{"compound": "monoclinic Li4NbCu3O8 (lithium niobium copper oxide)", "space_group": "C2/m, #12", "method": "DFT-r2SCAN", "DOS within ~0.4 eV of E_F [states/eV per atom]": 0.191, "spin polarisation near the Fermi level [%]": -3.15, "highest spin moment of any atom [μ_B]": 0.873}
{"compound": "MnNiCl4", "space_group": "P4/nbm", "method": "optB86b-vdW", "DOS within ~0.4 eV of E_F [states/eV per atom]": 0.497, "spin polarisation near the Fermi level [%]": 98.42, "highest spin moment of any atom [μ_B]": 4.342}
{"compound": "antiperovskite Mn3GaC", "space_group": "Pm-3m", "system": "spins alternating (111) planes", "observed": "Mn3GaC (Pm-3m): ordered moment = 1.54 μB (powder, for Mn, 150 K, neutron diffraction)", "method": "DFT-PBEsol", "DOS within ~0.4 eV of E_F [states/eV per atom]": 0.873, "highest spin moment of any atom [μ_B]": 1.425, "energy relative to the FM-initialized state [meV per Mn atom]": 12.25}
{"compound": "orthorhombic V6O7F5", "space_group": "Amm2, #38", "system": "Amm2 ordering, 60% unlike pairs", "method": "DFT-PBEsol", "DOS within ~0.4 eV of E_F [states/eV per atom]": 0.516, "spin polarisation near the Fermi level [%]": 94.39, "highest spin moment of any atom [μ_B]": 1.567, "energy difference ΔE with respect to the Amm2 arrangement having 62% dissimilar-atom pairs [meV/atom]": 0.000}
{"compound": "monoclinic Ta3VC4 (tantalum vanadium carbide)", "space_group": "C2/m, #12", "system": "ordered variant in R-3m", "method": "RPBE", "DOS within ~0.4 eV of E_F [states/eV per atom]": 0.384}
{"compound": "Ti8C5", "space_group": "R-3m", "system": "-2.25% biaxial strain in the (0001) plane", "method": "DFT (LDA)", "DOS within ~0.4 eV of E_F [states/eV per atom]": 0.515}
{"compound": "trigonal W2Re2SeTe7", "space_group": "P3m1, #156", "method": "DFT-r2SCAN", "DOS within ~0.4 eV of E_F [states/eV per atom]": 0.316, "spin polarisation near the Fermi level [%]": 58.50, "highest spin moment of any atom [μ_B]": 1.050}
{"compound": "monoclinic ZrTi5N6 (zirconium titanium nitride)", "space_group": "C2/m, #12", "system": "+1% strain applied along the [100] axis", "method": "DFT-PBE", "DOS within ~0.4 eV of E_F [states/eV per atom]": 0.415, "energy relative to the unstrained structure [meV/atom]": 1.234, "applied uniaxial stress (σ > 0 for tension) [GPa]": 3.914}
{"compound": "monoclinic WReTe4 (tungsten rhenium telluride)", "space_group": "Pm, #6", "method": "PBE+rVV10L", "DOS within ~0.4 eV of E_F [states/eV per atom]": 0.398}
{"compound": "orthorhombic Au-Ni-Sn compound AuNi3Sn4", "space_group": "Pmma, #51", "system": "same cell size and shape as AuCu3Sn4", "method": "r2SCAN+rVV10", "DOS within ~0.4 eV of E_F [states/eV per atom]": 0.506}
{"compound": "hexagonal Zr10Al3P3 (zirconium aluminum phosphide)", "space_group": "P-62m, #189", "method": "DFT-r2SCAN", "DOS within ~0.4 eV of E_F [states/eV per atom]": 0.517}
{"compound": "Sn4PtTe10", "space_group": "P-3m1", "system": "at 8 GPa", "method": "DFT-PBEsol", "DOS within ~0.4 eV of E_F [states/eV per atom]": 0.480}
{"compound": "orthorhombic Ta2NbWO8 (tantalum niobium tungsten oxide)", "space_group": "Imm2, #44", "system": "biaxial ε_∥ = -1.6%, (001) plane", "method": "DFT-r2SCAN", "DOS within ~0.4 eV of E_F [states/eV per atom]": 0.304}
{"compound": "TiTaWCo9", "space_group": "P3m1", "system": "+2.4% uniaxial strain along [0001]", "method": "DFT-PBEsol", "DOS within ~0.4 eV of E_F [states/eV per atom]": 1.104, "energy relative to the unstrained structure [meV/atom]": 9.069, "applied uniaxial stress (σ > 0 for tension) [GPa]": 10.80}
{"compound": "tetragonal HfZrNb2O8 (hafnium zirconium niobium oxide)", "space_group": "P-4m2, #115", "system": "biaxial ε_∥ = -1.5%, (001) plane", "method": "DFT-r2SCAN", "remark": "doubtful", "DOS within ~0.4 eV of E_F [states/eV per atom]": 0.522}
{"compound": "cubic LiCuTi4S8 (lithium copper titanium sulfide)", "space_group": "F-43m, #216", "method": "DFT-PBEsol", "remark": "doubtful", "DOS within ~0.4 eV of E_F [states/eV per atom]": 0.465}
{"compound": "trigonal WMoN2 (tungsten molybdenum nitride)", "space_group": "P3m1, #156", "method": "DFT-r2SCAN", "DOS within ~0.4 eV of E_F [states/eV per atom]": 0.665}
{"compound": "hexagonal NbW2MoSe8 (niobium tungsten molybdenum selenide)", "space_group": "P-6m2, #187", "system": "biaxial ε_∥ = -4.5%, (0001) plane", "method": "GFN1-xTB (tight binding)", "DOS within ~0.4 eV of E_F [states/eV per atom]": 0.318, "energy relative to the unstrained structure [meV/atom]": 41.81, "average in-plane stress (tensile positive) [GPa]": -8.306}
{"compound": "orthorhombic MnCu7As4 (manganese copper arsenide)", "space_group": "Amm2, #38", "system": "same cell size and shape as MnCu7Sb4", "method": "DFT-PBE", "DOS within ~0.4 eV of E_F [states/eV per atom]": 0.406, "spin polarisation near the Fermi level [%]": 3.89, "highest spin moment of any atom [μ_B]": 3.391}
{"compound": "Ti2NbN3", "space_group": "Pmmm", "system": "+2.25% shear strain between [001] and [010]", "method": "vdW-DF", "DOS within ~0.4 eV of E_F [states/eV per atom]": 0.452}
{"compound": "monoclinic Hf-Ag-Zn-Al compound Hf4AgZnAl6", "space_group": "C2/m, #12", "method": "LAK", "DOS within ~0.4 eV of E_F [states/eV per atom]": 0.491}
{"compound": "Ta3Co8Al", "space_group": "R3m", "system": "at 15 GPa", "method": "DFT-PBE", "DOS within ~0.4 eV of E_F [states/eV per atom]": 1.259, "spin polarisation near the Fermi level [%]": -12.59, "highest spin moment of any atom [μ_B]": 0.313}
{"compound": "monoclinic Au-Cu-Sn compound AuCu3Sn4", "space_group": "C2, #5", "system": "ε_biax = +1% in the (001) plane, all other strains zero", "method": "DFT (LDA)", "DOS within ~0.4 eV of E_F [states/eV per atom]": 0.324, "energy relative to the unstrained structure [meV/atom]": 2.656, "average in-plane stress (tensile positive) [GPa]": 2.170}
{"compound": "orthorhombic HfNb3O8 (hafnium niobium oxide)", "space_group": "C222, #21", "method": "LAK", "DOS within ~0.4 eV of E_F [states/eV per atom]": 0.427}